Computed values

Experiment gives Ca1 P2 Zn2 (P-3m1) a = 4.038, c = 6.836 Å (trigonal P-3m1 Zintl phase, powder X-ray diffraction refinement). Calculations on Ca1 P2 Zn2 [P-3m1, trigonal] with r2SCAN yield a unit cell dimension a of 4.013 Å and a cell length c of 6.818 Å.
With r2SCAN, we obtain for ordered Mg₀.₂₅Zn₀.₇₅S₀.₈₇₅Se₀.₁₂₅ [Pm, monoclinic] a unit cell dimension a of 6.733 Å, a b-axis length of 3.874 Å and a cell length c of 12.71 Å.
Calculations on As1 Ga6 N4 P1 [P3m1, trigonal] with r2SCAN yield a unit cell dimension a of 3.427 Å and a cell length c of 16.99 Å.
With HSE06, we obtain for F substituting for H (site 1 of 3) in FrRb4H5 [Immm] (1 in 15) a unit cell dimension a of 4.306 Å, a b-axis length of 6.130 Å, a cell length c of 21.57 Å, a mean dopant–neighbour distance over the 6 closest atoms of 3.005 Å and a change in cell volume per atom of -1.504 %.
With r2SCAN, we obtain for ordered InP₀.₅Sb₀.₅ [P3m1, trigonal] a unit cell dimension a of 4.394 Å and a cell length c of 21.76 Å.
With r2SCAN, we obtain for a Re_Pd center in In3 Pd2 [P-3m1, trigonal] (1/12 substitution) a unit cell dimension a of 4.574 Å, a cell length c of 5.527 Å, a mean dopant–neighbour distance over the 11 closest atoms of 2.877 Å and a change in cell volume per atom of 0.376 %.
Calculations on a Sb_Bi center (next to 6 Hf) in ordered Hf₁.₅Ti₀.₅BiP [P3m1, trigonal] (1/8 substitution) with r2SCAN yield a unit cell dimension a of 3.795 Å, a cell length c of 13.19 Å, a mean dopant–neighbour distance over the 6 closest atoms of 2.949 Å and a change in cell volume per atom of -0.452 %.
With r2SCAN, we obtain for Pd1 Sr2 Zn1 [R3m, rhombohedral] a unit cell dimension a of 4.427 Å and a cell length c of 23.65 Å.